Calculated properties

Q: What does PBE+D3 give for a neutral P-on-Be antisite defect (P$_{\mathrm{Be}}$) in As1 Be1 K4 P1 (R3m) (calculated in a cell of 28 atoms)?
A: The maximum atom-resolved spin moment is 0.365 μ_B.

Task: estimate the HSE06 result for the (110) surface of HfTiO4 (I41md) (7.1 Å film).
Answer: VBM depth below vacuum 8.69 eV

Task: estimate the LDA result for a (100) surface slab of ordered Hg$_{0.5}$Zn$_{0.5}$F$_2$ (approximately 10 Å in thickness, {110}-oriented in the parent tetragonal frame, hydrogen in place of the outermost fluorine).
Answer: theoretical VBM–CBM gap 0.25 eV

Task: estimate the AM05 result for a neutral Sn-on-S antisite defect (Sn$_{\mathrm{S}}$) in a sheet of tin sulfide SnS$_2$ (calculated in a cell of 36 atoms) (remark: doubtful).
Answer: conduction band minimum below the vacuum level 5.32 eV

Task: estimate the PBEsol result for a neutral N vacancy (next to 6 Al) in Al3GaN4 (Pm-3m) (32-atom cell, from the pure elements).
Answer: formation energy E$_f$ 5.86 eV

Task: estimate the LDA result for a neutral Hf-on-Zr antisite in HfZrN2 (P-6m2) (36-atom cell).
Answer: DOS near E$_F$ (about ±0.4 eV) 0.246 states/eV per atom

Q: What does HSE06 give for the (11-20) surface of SnSi3C4 (P3m1) (8.1 Å film)?
A: The VBM depth below vacuum is 5.40 eV.

Task: estimate the MS2 result for Ga3AlP2As2 (Cm) (remark: doubtful: it includes the strain energy of another functional's geometry).
Answer: formation energy -0.45 eV per atom

Q: What does PBEsol give for the WC-type NbN(11-20) surface (P-6m2) (thickness t = 4.4 Å)?
A: The mean nearest-neighbour (NN) spacing is 2.099 Å, the z$_{max}$ − z$_{min}$ of the slab's atomic positions is 2.754 Å and the shortest interatomic distance d$_{min}$ is 2.055 Å.

Task: estimate the WC result for the titanium tantalum carbide TiTaC$_2$ (R-3m).
Answer: DOS near E$_F$ (about ±0.2 eV) 0.293 states/eV per atom and mean Fermi velocity ⟨v$_F$⟩ 6.847 10⁵ m/s

Q: What does MACE-MPA-0 (machine-learned potential) give for ordered Zr$_{0.5}$Ti$_{0.5}$O$_2$ (C2/m)?
A: The formation energy is -3.35 eV per atom.
Measurements on ZrTiO4 (Pbcn) find a formation enthalpy of -2024.1 kJ/mol, or -3.4964 eV/atom (298 K).

Q: What does PBE give for delafossite PdCoO2 (R-3m)?
A: The theoretical VBM–CBM gap is 0.00 eV.
When it is measured, the band gap is 0 eV (delafossite, metallic, no gap).

Q: What does PBE give for Ag substituting for In in In (Im-3m) (1 in 32) (remark: doubtful: the k-mesh, or the interpolation on it, may be too coarse)?
A: The DOS near E$_F$ (about ±0.4 eV) is 0.505 states/eV per atom.

Q: What does PBE0@PBE give for a (110)-oriented surface of sodium mercury oxide Na$_2$HgO$_2$ (I4/mmm) (thickness t = 9.8 Å)?
A: The theoretical VBM–CBM gap is 4.19 eV.

Task: estimate the r2SCAN result for Ni$_3$AgIn$_8$ intermetallic (P422).
Answer: theoretical VBM–CBM gap 0.00 eV

Q: What does PBE give for a neutral In vacancy (V$_{\mathrm{In}}$) in alpha-CuInSe$_2$ (calculated in a cell of 32 atoms)?
A: The theoretical highest occupied to lowest unoccupied eigenvalue gap is 0.000 eV.